First-principles data

When Sn2GeSi in P-4m2 (ε_biax = -1.5% in the (001) plane) is calculated with PBEsol, the a-axis lattice constant is 4.220 angstrom, the length of lattice vector c is 6.124 angstrom, the crystal density is 5.147 g cm⁻³, the mean nearest-neighbour distance is 2.599 angstrom, the shortest Si–X distance (X in the first shell) is 2.591 angstrom and the d_max from Si to its first coordination shell is 2.591 angstrom.
We ran PBEsol on TaSiC2 in P6_3mc (under 5 GPa) and found that its a-axis lattice constant is 3.178 angstrom, its length of lattice vector c is 10.88 angstrom, its crystal density is 8.133 g cm⁻³ and its mean nearest-neighbour distance is 1.940 angstrom.
When Mn2FeCo in Immm is calculated with PBEsol, the a-axis lattice constant is 2.725 angstrom, the unit-cell parameter b is 3.948 angstrom, the length of lattice vector c is 7.976 angstrom, the crystal density is 8.696 g cm⁻³, the mean nearest-neighbour distance is 2.399 angstrom and the shortest Fe–X distance (X in the first shell) is 2.399 angstrom.
When Cd7HgSe6Te2 in Amm2 is calculated with PBEsol, the a-axis lattice constant is 4.384 angstrom, the unit-cell parameter b is 17.52 angstrom, the length of lattice vector c is 12.34 angstrom, the crystal density is 6.013 g cm⁻³ and the mean nearest-neighbour distance is 2.656 angstrom.
We ran PBEsol on niobium diarsenide in C2/m (ε_[100] = +0.5%, uniaxial) and found that its a-axis lattice constant is 9.381 angstrom, its unit-cell parameter b is 3.361 angstrom, its length of lattice vector c is 7.775 angstrom, its crystal density is 7.561 g cm⁻³, its mean nearest-neighbour distance is 2.602 angstrom and its shortest As–X distance (X in the first shell) is 2.460 angstrom. In experiments on NbAs2 (C2/m), a = 9.354, b = 3.381, c = 7.799 Å (on the paper's own axes). In experiments on unstrained NbAs2 (monoclinic, C2/m), the density is 7.41 g/cm³.
We ran PBEsol on Hf4C3N in R-3m (ε_biax = +1.2% in the (11-20) plane) and found that its a-axis lattice constant is 3.267 angstrom, its length of lattice vector c is 32.06 angstrom, its crystal density is 12.96 g cm⁻³, its mean nearest-neighbour distance is 2.275 angstrom, its shortest C–X distance (X in the first shell) is 2.253 angstrom and its d_max from C to its first coordination shell is 2.357 angstrom.
We ran r2SCAN+D3(BJ) on Sn2GeSe6 in P-31m (+1.2% biaxial strain in the (0001) plane) and found that its a-axis lattice constant is 6.576 angstrom, its length of lattice vector c is 6.158 angstrom, its crystal density is 5.645 g cm⁻³, its mean nearest-neighbour distance is 2.621 angstrom, its shortest Sn–X distance (X in the first shell) is 2.715 angstrom and its d_max from Sn to its first coordination shell is 2.715 angstrom.
When W5GeSi9 in Fmm2 is calculated with PBE, the a-axis lattice constant is 4.586 angstrom, the unit-cell parameter b is 22.92 angstrom, the length of lattice vector c is 7.907 angstrom, the crystal density is 9.947 g cm⁻³, the mean nearest-neighbour distance is 2.613 angstrom and the shortest W–X distance (X in the first shell) is 2.608 angstrom.
We ran PBE+D3(BJ) on orthorhombic silicon(IV) sulfide (ε_[010] = -2.25%, uniaxial) and found that its a-axis lattice constant is 5.485 angstrom, its unit-cell parameter b is 9.331 angstrom, its length of lattice vector c is 5.525 angstrom, its crystal density is 2.166 g cm⁻³, its mean nearest-neighbour distance is 2.140 angstrom and its shortest Si–X distance (X in the first shell) is 2.140 angstrom. As measured, SiS2 (Ibam) has a = 5.564 Å (structure determination, on the paper's own axes). As measured, unstrained SiS2 (Ibam) has a density of 2020 kg/m³ (298 K).
When Y2InGaO6 in P-6m2 (under 2 GPa) is calculated with PBEsol, the a-axis lattice constant is 3.575 angstrom, the length of lattice vector c is 11.75 angstrom, the crystal density is 5.852 g cm⁻³, the mean nearest-neighbour distance is 2.050 angstrom, the shortest In–X distance (X in the first shell) is 2.064 angstrom and the d_max from In to its first coordination shell is 2.112 angstrom.
We ran PBE on ScInN2 in P4/nmm and found that its a-axis lattice constant is 3.261 angstrom, its length of lattice vector c is 9.235 angstrom, its crystal density is 6.350 g cm⁻³ and its mean nearest-neighbour distance is 2.248 angstrom.
When VTaO4 in Cmmm (ε_biax = +0.5% in the (100) plane) is calculated with PBE, the a-axis lattice constant is 6.605 angstrom, the unit-cell parameter b is 6.775 angstrom, the length of lattice vector c is 3.051 angstrom, the crystal density is 7.197 g cm⁻³, the mean nearest-neighbour distance is 2.004 angstrom and the shortest V–X distance (X in the first shell) is 2.009 angstrom.